Simulation summary

BaZn<sub>2</sub>SnSb (No. 129) by r²SCAN -> volume 26.1 Å³/atom
LiCdBr<sub>3</sub> (No. 156) by HSE06 -> theoretical least direct gap 3.77 eV
K2Mn2OS2 (I4/mmm) by HSE06 -> theoretical band gap 2.71 eV
RhSbO<sub>4</sub> (No. 109) by HSE06 -> theoretical band gap 1.98 eV
Cr<sub>2</sub>CoC (No. 62) by PBE -> theoretical band gap 0.00 eV
Ba<sub>2</sub>AsI<sub>2</sub> (No. 12) by r2SCAN+rVV10 -> density 4.71 g/cm³, energy above competing phases 32 meV/atom, cohesive energy 3.83 eV/atom
CuNi<sub>4</sub>O<sub>5</sub> (No. 12) by r²SCAN -> energy of formation -1.06 eV/atom
CsMnO<sub>2</sub> (No. 92) by r2SCAN+U -> spin polarisation of a current along its best direction 0.0 %, largest altermagnetic splitting 0.00 eV, mean altermagnetic splitting 0.000 eV, lead of the best altermagnetic order over the best other -184.0 meV per magnetic atom
RbK₄As₂ (R3̄m, No. 166) by HSE06 -> theoretical band gap 0.41 eV
CoNbCl6 (Fdd2) by PBE -> net moment 0.25 μB/atom
Ti(N<sub>3</sub>)Cl<sub>3</sub> (No. 2) by HSE06 -> theoretical band gap 3.55 eV
Gd<sub>6</sub>AuBi<sub>2</sub> (No. 189) by r²SCAN -> energy of formation -0.79 eV/atom
RbBaBi (No. 189) by r2SCAN+rVV10 -> density 5.18 g/cm³, energy above competing phases 86 meV/atom, cohesive energy 2.71 eV/atom
double perovskite Sr₂CuTeO₆ by r²SCAN -> density 6.12 g/cm³, cohesive energy 4.71 eV/atom
Ru<sub>2</sub>MnSb (No. 225) by r²SCAN -> largest atomic moment 3.85 μB, magnetisation 0.00 T, size of the spin polarisation at Fermi level 0.0 %, lead of parallel spins over the best other order -13 meV per magnetic atom; vs measured: ordered moment 4.4 μB (for Mn, neutron diffraction)
KCu<sub>3</sub>S<sub>2</sub> (No. 164) by PBE -> theoretical gap's slope with the logarithm of the volume 2.30 eV, gap's slope with pressure -155.0 meV per GPa, theoretical least direct gap's slope with the logarithm of the volume 1.30 eV